{"compound": "MgB2C2", "space_group": "Cmce", "system": "(001) face", "method": "r²SCAN+rVV10", "remark": "may be polar", "surface formation energy [J m-2]": 1.8}
{"compound": "AlGe5Bi2", "space_group": "Cm", "method": "r²SCAN+rVV10", "ΔH_f [eV per atom]": 0.1}
{"compound": "VO", "space_group": "Pmmn", "method": "r2SCAN meta-GGA", "bulk modulus B_0 [GPa]": 187}
{"compound": "rhombohedral Bi", "space_group": "R-3m", "experiment": "volume 34.99 Å³/atom (4 K, diffraction)", "method": "r²SCAN+rVV10", "atomic volume [A^3/atom]": 36}
{"compound": "LiIn2Si2N5", "space_group": "Cmc21", "method": "r2SCAN meta-GGA", "atomic volume [A^3/atom]": 12}
{"compound": "Ba2Cu2Se3", "space_group": "P21/m", "method": "r2SCAN meta-GGA", "ΔH_f [eV per atom]": -1.3}
{"compound": "FeHfZrS5", "space_group": "P21/m", "method": "r²SCAN+rVV10", "mass density [g/cm³]": 4.53, "energy above the convex hull of competing phases [meV/atom]": 22, "energy of cohesion [eV per atom]": 5.58}
{"compound": "ZnSn2As2", "space_group": "I41/amd", "method": "r²SCAN+rVV10", "modulus of rigidity [GPa]": 28, "E [GPa]": 73}